Compound & Symmetry & Case & Theory & Remark & Result & observed \\
\hline
SbNS$_2$F$_6$ & C2/m & - & r²SCAN+D4 & - & D$_{calc}$ 3.18 g/cc & - \\
YSe$_2$ & P4/nmm & - & r²SCAN+rVV10, from the optical spectrum & - & Drude plasma frequency 5.46 eV & - \\
chalcopyrite ZnGeP2 & I-42d & - & r²SCAN+rVV10 & - & ε(0) 12.1 & static permittivity = 11.48 (chalcopyrite) \\
ThSbTe & I4/mmm & - & r²SCAN+rVV10 & - & V/N 29.8 Å³/atom & - \\
KInO$_2$ & P6$_3$/mmc & - & an optimally tuned hybrid (PBE-based) & - & tuned short-range Hartree–Fock exchange fraction 23.2 %; position variance ⟨r²⟩ − ⟨r⟩² of the tuning Wannier function 1.26 Å² & - \\
In6UO12 & R-3 & temperature: 300 & Boltzmann equation in PET-OMat, on a structure that the potential relaxed and DFT didn't & - & Tr(κ$_L$)/3 at 300 K (BTE, ML interatomic potential) 4.51 W m⁻¹ K⁻¹; largest eigenvalue of the κ$_l$ tensor at 300 K (MLIP + BTE) 5.64 W m⁻¹ K⁻¹; smallest principal value of the MLIP-based BTE lattice thermal conductivity tensor at 300 K 3.95 W m⁻¹ K⁻¹; MLIP-based Boltzmann-transport lattice thermal conductivity anisotropy (highest/lowest direction) at 300 K 1.43; isotropic average of κ$_l$ at 300 K in the absence of isotopic disorder (MLFF-based Boltzmann transport calculation) 4.51 W m⁻¹ K⁻¹; mean ratio of phonon linewidth to phonon frequency at 300 K from the Boltzmann equation with MLIP force constants 3.1 % & - \\
BaCu$_2$Te$_2$ & Pnma & - & r2SCAN & without LO-TO splitting & highest optical phonon frequency at Γ 165 cm⁻¹ & - \\
NbOBr$_2$ & C2 & - & r²SCAN+rVV10 & - & electric field gradient V$_{zz}$ at the Br site -20.57 10²¹ V/m²; EFG asymmetry parameter η at Br 0.51; bromine-79 nuclear quadrupole resonance (NQR) frequency 80.0 MHz; ⁷⁹Br NQCC 153.5 MHz & - \\
Y$_2$TiSiO$_7$ & Cm & - & PBE0 & - & calculated band gap E$_g$ 7.02 eV & - \\
NaCl-type SrS & - & - & optB86b-vdW & - & V/N 27.0 Å³/atom & volume = 27.26 Å³/atom (diffraction) \\
Ni$_3$Sb & P6$_3$/mmc & - & r2SCAN & - & V/N 12.6 Å³/atom & Ni3Sb (Pmmn): volume = 13.02 Å³/atom (diffraction) \\
Sc$_2$Tl$_2$C & P$\bar{3}$m1 & - & PBEsol with the coupling to phonons & - & Sommerfeld coefficient 7.55 mJ/(mol K²) & - \\
LiGaSiTe$_4$ & I$\bar{4}$ & - & r2SCAN & - & calculated minimum direct energy gap 2.12 eV & - \\
CsPd$_2$Se$_3$ & R$\bar{3}$m & - & r²SCAN+rVV10 & without LO-TO splitting & highest optical phonon frequency at Γ 243 cm⁻¹ & - \\
Mo$_3$O$_9$·H$_2$O & Cm & - & r2SCAN & - & D$_{calc}$ 4.05 g/cc; signed distance to the hull of all other phases (positive above) 22 meV per atom; energy of cohesion 5.17 eV/atom & - \\
MnP-type RhSi & - & - & r²SCAN+rVV10 & - & E$_f$ -0.85 eV/atom & RhSi (P213): formation enthalpy = -122.17 kJ/mol, or -0.63312 eV/atom \\